{"compound": "BaCuAlSi2", "space_group": "I-4m2", "method": "N12-SX", "calculated band gap [eV]": 0.00}
{"compound": "orthorhombic copper germanate", "space_group": "Pmma", "system": "-1.5% [010] uniaxial strain, lateral dimensions fixed", "method": "TPSSh", "remark": "not the ground state", "calculated band gap [eV]": 1.90, "experiment": "unstrained CuGeO3 (Pmma): optical gap = 3.5 eV (roughly, at an unstated temperature, from the absorption edge)"}
{"compound": "intermetallic MgPd2", "space_group": "Fd-3m", "method": "HISS", "remark": "doubtful", "density of states within about 0.2 eV of the Fermi level [states/eV per atom]": 0.448}
{"compound": "intermetallic TiCoIrAl", "space_group": "Pmmm", "method": "PBEsol", "density of states within about 0.2 eV of the Fermi level [states/eV per atom]": 0.563, "mean Fermi velocity [10⁵ m/s]": 2.958, "spin polarisation near the Fermi level [%]": 34.28, "shear modulus (Hill average) [GPa]": 89.76, "Young's modulus (Hill average) [GPa]": 236.2, "largest spin moment on one atom [μB]": 0.857}
{"compound": "Y3SnAs4 (yttrium tin arsenide)", "space_group": "Pm-3m", "method": "PET-OMAD-S (machine-learned potential)", "transverse speed of sound in a polycrystal [km/s]": 2.453, "elastic Debye temperature [K]": 282.6}
{"compound": "BaSnF6", "space_group": "R-3m", "method": "optPBE-vdW", "calculated smallest direct gap [eV]": 4.801}
{"compound": "Mg2HgZn2Se5 (magnesium mercury zinc selenide)", "space_group": "I-4m2", "method": "r²SCAN", "lowest optical phonon at the zone centre (negative if imaginary) [cm⁻¹]": 25.83, "mean electronic relative permittivity": 6.064, "long-wavelength refractive index (mean over directions)": 2.462}
{"compound": "intermetallic Ni3Bi", "space_group": "Fmmm", "method": "vdW-DF3-opt2", "calculated band gap [eV]": 0.00}
{"compound": "Rb2CaThSe4", "space_group": "P2/m", "method": "PBEsol", "static dielectric constant": 11.0}
{"compound": "BaSrCd4In2Ga2", "space_group": "Amm2", "method": "PBEsol", "remark": "without LO-TO splitting", "highest zone-center phonon [cm⁻¹]": 191}
{"compound": "Mg2Hg3STe4", "space_group": "R3m", "method": "r²SCAN", "remark": "without LO-TO splitting", "highest zone-center phonon [cm⁻¹]": 267}
{"compound": "GaAl2N3", "space_group": "P4/nmm", "system": "-1.2% biaxial strain in the (110) plane", "method": "r²SCAN", "lattice constant a [Å]": 2.896, "lattice constant c [Å]": 12.19, "density [g/cm³]": 5.384, "mean distance to the nearest neighbour [Å]": 1.992, "shortest distance from Al to its first shell of neighbours [Å]": 1.973, "longest distance from Al to its first shell of neighbours [Å]": 2.071}
{"compound": "intermetallic Ti3Sn", "space_group": "Cmcm", "method": "LDA", "density of states within about 0.2 eV of the Fermi level [states/eV per atom]": 0.929}
{"compound": "Cd3ZnSe4 (cadmium zinc selenide)", "space_group": "P-43m", "method": "PET-MAD-S 1.6 (machine-learned potential)", "volume [Å³ per atom]": 27.2}
{"compound": "Pd2P (palladium phosphide)", "space_group": "Fm-3m", "method": "PBEsol", "elastic constant C44 [GPa]": 47.57, "Poisson's ratio (Hill average)": 0.396, "longitudinal speed of sound in a polycrystal [km/s]": 5.141, "transverse speed of sound in a polycrystal [km/s]": 2.133, "elastic Debye temperature [K]": 291.2}
{"compound": "PdSbAs", "space_group": "Pmn21", "method": "r2SCAN-L", "volume [Å³ per atom]": 21.7}
{"compound": "intermetallic Mg2Y3Hf", "space_group": "P4/mmm", "method": "HSE06", "formation energy [eV per atom]": -0.03}
{"compound": "W2AlGaS8 (tungsten aluminum gallium sulfide)", "space_group": "Cm", "method": "r2SCAN+SOC", "remark": "doubtful: the gap is so narrow that the bands may be crossed or inverted", "calculated band gap [eV]": 0.11}
{"compound": "AlB (aluminum boride)", "space_group": "R-3m", "method": "r2SCAN-L", "resistivity times mean free path, ρλ (in the basal plane) [10⁻¹⁶ Ω m²]": 7.315, "resistivity times mean free path, ρλ (along c) [10⁻¹⁶ Ω m²]": 8.348}
{"compound": "intermetallic Hf2Mn3Ir", "space_group": "R-3m", "system": "biaxially strained by -2% in the (11-20) plane", "method": "HSEsol", "remark": "not the ground state", "density of states within about 0.2 eV of the Fermi level [states/eV per atom]": 0.337, "spin polarisation near the Fermi level [%]": 15.27, "largest spin moment on one atom [μB]": 3.614, "energy relative to the unstrained cell [meV/atom]": 13.53, "mean in-plane stress, positive in tension [GPa]": -6.867}
{"compound": "HfInSe", "space_group": "P4/nmm", "method": "HSE06", "bulk modulus [GPa]": 105}
{"compound": "cubic calcium hexafluorozirconate", "space_group": "Fm-3m", "method": "r²SCAN", "calculated band gap [eV]": 7.70}
{"compound": "Hf6Al3CN2", "space_group": "C2/m", "method": "r²SCAN", "lowest optical phonon at the zone centre (negative if imaginary) [cm⁻¹]": 105.3}
{"compound": "ZrGa2Al", "space_group": "P4/mmm", "method": "r²SCAN", "remark": "doubtful", "mean Fermi velocity [10⁵ m/s]": 7.346}